Computed values

| formula | space group | case | functional | remark | atomic volume [Å^3/atom] | expt. |
|---|---|---|---|---|---|---|
| Y$_3$H$_3$I$_2$ClBr$_3$ | Cm | - | rVV10 | - | 23.8 | - |
| Mo-Pd-Ga compound MoPdGa | P$\bar{6}$m2 | - | WC | doubtful: the cell isn't fully relaxed | 14.8 | - |
| BaSrWAlO6 | F-43m | - | LDA | - | 11.7 | - |
| Sr10MgCd | I4/mmm | - | PBEsol | - | 45.7 | - |
| BaCd$_2$Ge$_2$ (barium cadmium germanide) | I4/mmm | - | BEEF-vdW | - | 26.7 | volume = 25.03 Å³/atom (298 K, diffraction) |
| Al$_3$BP$_3$As | Pmm2 | biaxially strained by -1.5% in the (001) plane | r2SCAN | - | 18.3 | - |
| NaLi$_2$LaP$_2$ (sodium lithium lanthanum phosphide) | P$\bar{3}$m1 | - | PET-OMat-S (machine-learned potential) | - | 19.2 | - |
| La-Y-Au-Ag compound La$_5$YAu$_4$Ag$_2$ | I4mm | - | r2SCAN | - | 26.5 | - |